Simulation summary

## In2GaAs2Sb (Imm2)
r2SCAN+D3(BJ) results
remark: doubtful: it includes the strain energy of another functional's geometry
formation enthalpy: -0.32 eV per atom

## TaMoS2Se2 (Cm), nanosheet, 1-layer slab
PBE+D3(BJ) results
mean density of states in a window of roughly ±0.2 eV centred on EF: 0.538 states/eV per atom

## Ta4Nb2N3 (Cm)
MACE-MPA-0 (machine-learned potential) results
formation enthalpy: -0.90 eV per atom

## KNaAu2(1 1 0) surface (P4/mmm), film thickness 10.7 Å
RPBE results
γ_surf: 0.26 J/m^2

## LiAsSe2 (C2/m)
HSE06@PBE results
calculated energy band gap: 0.28 eV
observed: LiAsSe2 (Cc): band gap 1.06 eV (powder)

## Ti5VC6 (C2/m)
PBE results
mean density of states in a window of roughly ±0.4 eV centred on EF: 0.244 states/eV per atom

## Ti4Fe8Sn3C (Pm-3m)
LDA results
formation enthalpy: -0.16 eV per atom

## PtCoOSe(11-20) surface (R3m), film thickness 4.7 Å
revPBE results
work function Φ: 4.64 eV

## Mn2NiO3(10-10) surface (P-3m1), film thickness 8.0 Å
PBEsol results
remark: doubtful: differences from other cells or methods may come from unequal k-meshes, smearings or other settings
largest atomic spin magnetic moment: 3.583 μB

## TaAl(11-20) surface (P-6m2), film thickness 8.8 Å
WC results
work function Φ: 3.96 eV

## lanthanum monosilicide(1 0 0) surface (Cmcm), film thickness 6.9 Å
r2SCAN results
work function Φ: 3.51 eV

## Ga5P2As3 (Imm2)
GFN1-xTB (tight binding) results
mean atomic volume: 23.3 Å³ per atom

## B1 scandium monosulphide(1 1 0) surface, film thickness 7.3 Å
LDA results
mean density of states in a window of roughly ±0.2 eV centred on EF: 0.633 states/eV per atom

## NiPd2Co (P-6m2)
WC results
magnetization M: 0.82 μB/atom

## Fe3Ni2 (Immm)
PBEsol results
mean density of states in a window of roughly ±0.2 eV centred on EF: 0.919 states/eV per atom
spin polarization near EF: -38.24 %
largest atomic spin magnetic moment: 2.554 μB
observed: Fe0.6Ni0.4 (alloy, Fm-3m): ordered moment 2.44 μB (polycrystal, for Fe, 298 K, disordered, neutron scattering)

## Ga4SbP3 (P-43m)
PBE results
formation enthalpy: -0.30 eV per atom

## Ta2WCo9 (R-3m)
PBE results
remark: doubtful: it includes the strain energy of another functional's geometry
formation enthalpy: -0.18 eV per atom

## HfZrSi2O8 (I-4m2), neutral Si vacancy (V_Si) (site 1 of 2), supercell size: 36 atoms, reference: pure elements
PBE results
remark: doubtful: it includes the strain energy of another functional's geometry
E_form: 14.29 eV

## tetragonal lead(II) tungstate(0 0 1) surface, film thickness 11.6 Å
LDA results
γ_surf: 0.41 J/m^2

## Mo2C (Pbcn)
PBE results
mean atomic volume: 12.5 Å³ per atom

## germanium(IV) selenide(0 1 0) surface (Fdd2), film thickness 21.3 Å
LDA results
γ_surf: 0.36 J/m^2

## La2YScO6(0 1 0) surface (Cm), film thickness 5.6 Å
HSE06 results
ionisation energy: 4.60 eV

## CdSnAsP (I212121)
r2SCAN results
calculated energy band gap: 0.36 eV

## LiMgVO4 (Cmcm), Zn replacing Li (Zn_Li), 1-in-4 replacement
PBEsol results
net magnetic moment of the simulation cell (spin only): 0.996 μB
largest atomic spin magnetic moment: 0.569 μB